DFT results

SnVS₃Se (Pm) by PBEsol+DMFT => calculated band gap 0.00 eV
Hf₂MnPt₉ (P4/mmm) by BEEF-vdW => density of states within about 0.4 eV of the Fermi level 0.561 states/eV per atom, spin polarisation near the Fermi level 15.09 %, largest spin moment on one atom 4.021 μB
ordered Hg₀.₂₅Cd₀.₇₅S₀.₇₅Te₀.₂₅ (P3m1) by DFT (PBEsol) => bulk modulus 54 GPa
C₅H₈O₃S₂ (P2₁/c), P = 1 GPa by r²SCAN+D3(BJ) => hole mass (harmonic mean over directions) 3.340 m_e
V₂S₅ (vanadium pentasulfide) (Pmmn) by HSE06+D3(BJ) => formation energy -0.59 eV per atom
Al₅N₂Sb₃ (Cm) by DFT (PBEsol) => volume 19.4 Å³ per atom
L12 Fe₃Pt by r2SCAN meta-GGA => net magnetic moment 2.34 μB per atom [experimental value: saturation moment per atom 2.24 μB (Cu3Au type, 0 K, ordered state)]
SiTe (silicon monotelluride) (Cmc2₁), [001] axis strained uniaxially by +1.5% by rev-vdW-DF2 (remark: doubtful) => hole mass (harmonic mean over directions) 0.347 m_e
HfZrO4 (P-4m2) by DFT (PBEsol) (remark: without LO-TO splitting) => highest zone-center phonon frequency 656 cm⁻¹
GeSi10C5 (P3m1) by r2SCAN meta-GGA => formation energy 0.61 eV per atom
half-Heusler NiMnSb, (001) biaxial strain, ε = +1.5% by WC => net magnetic moment 1.33 μB per atom [experimental value: unstrained NiMnSb (C1_b half-Heusler, F-43m): saturation moment per atom 1.33 μB]
CoNi₂V₂O₈ (Cmce) by PBE+U => volume 11.2 Å³ per atom
Ir₂B₃ (P6₃/mmc), using the Co₂B₃ cell parameters by r2SCAN meta-GGA => bulk modulus 767 GPa
ScNi₄Co (F-43m) by DFT (PBEsol) => formation energy -0.19 eV per atom
Ba2MgSeO6 (Fm-3m), +1.2% biaxial strain in the (001) plane by HSE06 hybrid DFT => reflectance at 589 nm 11.20 %, refractive index at 589 nm 2.006, extinction coefficient at 589 nm 0.000, refractive index at 193 nm 2.045, extinction coefficient at 193 nm 0.042
C₁₇H₂₂O₅S (P1), P = 1.5 GPa by optB86b-vdW => calculated smallest direct gap 3.063 eV
ZrNbW₄Cr₂N₄ (I4mm), [001] axis strained uniaxially by -2.4% by r2SCAN meta-GGA => mean transverse strain 0.528 %
NbV₂Si (Ama2), biaxially strained by +1% in the (100) plane, cell otherwise fixed by r2SCAN meta-GGA => mean distance to the nearest neighbour 2.468 Å, shortest distance from V to its first shell of neighbours 2.372 Å, longest distance from V to its first shell of neighbours 3.006 Å
Au₂SO₃ (P2₁/c) by r2SCAN meta-GGA => hole mass (harmonic mean over directions) 1.179 m_e
Zn₅In₂S₈ (I-4m2), [110] axis strained uniaxially by -1.6% by HSE06 hybrid DFT => calculated smallest direct gap 2.686 eV, hole mass (harmonic mean over directions) 0.528 m_e, energy relative to the unstrained cell 0.258 meV/atom, uniaxial stress, positive in tension -0.671 GPa [experimental value: unstrained Zn5In2S8 (P3m1): band gap 2.88 eV (powder, diffuse reflectance)]
Fe₄Ti₃Si (Im-3m) by MACE-MPA-0 (machine-learned potential) => volume 12.0 Å³ per atom
K₂Ti₄O₉ (potassium tetratitanate) (C2/m), [010] axis strained uniaxially by -1.2% by DFT (PBEsol) (remark: doubtful) => hole mass (harmonic mean over directions) 4.978 m_e
Ba₄Cu (Fdd2) by r2SCAN meta-GGA => formation energy 0.03 eV per atom
L12 AuCu3 (Pm-3m) by DFT (PBEsol) => volume 13.0 Å³ per atom [experimental value: volume 13.08 Å³/atom (diffraction)]
RaPtCl₆ (R-3m), (0001) biaxial strain, ε = -0.75% by DFT (PBEsol) => median energy of the optical transitions 5.662 eV, energy relative to the unstrained cell 0.455 meV/atom, mean in-plane stress, positive in tension -0.273 GPa
NdSCl (P4/nmm) by SevenNet-0 (machine-learned potential) => shear modulus (Hill average) 26.29 GPa, Young's modulus (Hill average) 70.24 GPa, elastic constant C11 94.88 GPa, elastic constant C12 51.05 GPa, elastic constant C13 54.00 GPa, elastic constant C33 149.8 GPa
Li₈Zn (I4/mmm) by r2SCAN meta-GGA => density 1.235 g/cm³, mean distance to the nearest neighbour 2.782 Å, lattice constant a 8.705 Å, lattice constant c 4.292 Å, mean distance from the Zn site to its 12 nearest neighbours 2.866 Å
Pd2CuGa (P4/mmm) by RPA@r²SCAN => formation energy -0.53 eV per atom
KNaPH (P3m1) by DFT (PBEsol) => elastic Debye temperature 278.0 K
thortveitite-type scandium pyrogermanate by HSE06 hybrid DFT => onset of strong absorption (10 per μm) 6.908 eV, reflectance at 589 nm 7.883 %, refractive index at 589 nm 1.781, extinction coefficient at 589 nm 0.000, refractive index at 193 nm 2.198, extinction coefficient at 193 nm 0.010 [experimental value: refractive index 1.847]
ZrNb₂N (P4/nmm) by HSE12s => density of states within about 0.2 eV of the Fermi level 0.620 states/eV per atom
Zr₂HfPdSi₄ (Pm), [100] axis strained uniaxially by +2.4% by revTPSS => density of states within about 0.2 eV of the Fermi level 0.452 states/eV per atom